{"formula": "Li2BeSnSe4", "sg": "I-4", "case": "at 1.5 GPa", "xc": "PET-MAD-S 1.6 (machine-learned potential)", "V/N [Å³/atom]": 22.4}
{"formula": "W3Pt", "sg": "Pm-3n", "case": "+1% biaxial strain in the (001) plane", "xc": "DFT (PBEsol)", "V/N [Å³/atom]": 15.8}
{"formula": "MgSbS₂I", "sg": "C2/m", "xc": "PET-OMAD-S (machine-learned potential)", "V/N [Å³/atom]": 24.3}
{"formula": "Cd₆ZrO₈", "sg": "Fm3̄m", "case": "pressure: 2 GPa", "xc": "r2SCAN meta-GGA", "V/N [Å³/atom]": 13.8}
{"formula": "C₂₄H₂₈N₂O₄", "sg": "C2/c", "case": "pressure: 2 GPa", "experiment": "C24H28N2O4 (C2/c) at ambient pressure: volume = 9.47 Å³/atom (173 K, diffraction)", "xc": "r2SCAN+D3(BJ)", "V/N [Å³/atom]": 8.0}
{"formula": "Ca₃Ta₂O₃S₄", "sg": "P6₃", "xc": "SevenNet-0 (machine-learned potential)", "V/N [Å³/atom]": 19.0}
{"formula": "CaLaY2Te4", "sg": "P2/m", "case": "+0.8% uniaxial strain along [001]", "xc": "BEEF-vdW", "V/N [Å³/atom]": 31.8}
{"formula": "HfMn₂As₂", "sg": "I4/mmm", "xc": "HSE06 hybrid DFT", "V/N [Å³/atom]": 14.5}
{"formula": "LiNbO3-type magnesium titanium trioxide", "case": "(0001) in-plane biaxial strain of +2%", "experiment": "unstrained MgTiO3 (R-3): volume = 10.25 Å³/atom (diffraction)", "xc": "HSE06 hybrid DFT", "V/N [Å³/atom]": 10.4}
{"formula": "AgCu", "sg": "P2₁/m", "case": "uniaxially strained by -1.5% along [001]", "xc": "r2SCAN meta-GGA", "V/N [Å³/atom]": 14.4}
{"formula": "Cu₃Co₄Si", "sg": "I4/mmm", "xc": "r2SCAN-L", "remark": "doubtful: it relaxed to a cell whose proportions differ from the given one's by over 8%", "V/N [Å³/atom]": 11.0}
{"formula": "C₅FeO₅", "sg": "C2/c", "case": "pressure: 4.5 GPa", "experiment": "C5FeO5 (C2/c) at ambient pressure: volume = 16.01 Å³/atom (diffraction)", "xc": "PET-OMAD-S+D3(BJ) (machine-learned potential)", "V/N [Å³/atom]": 12.1}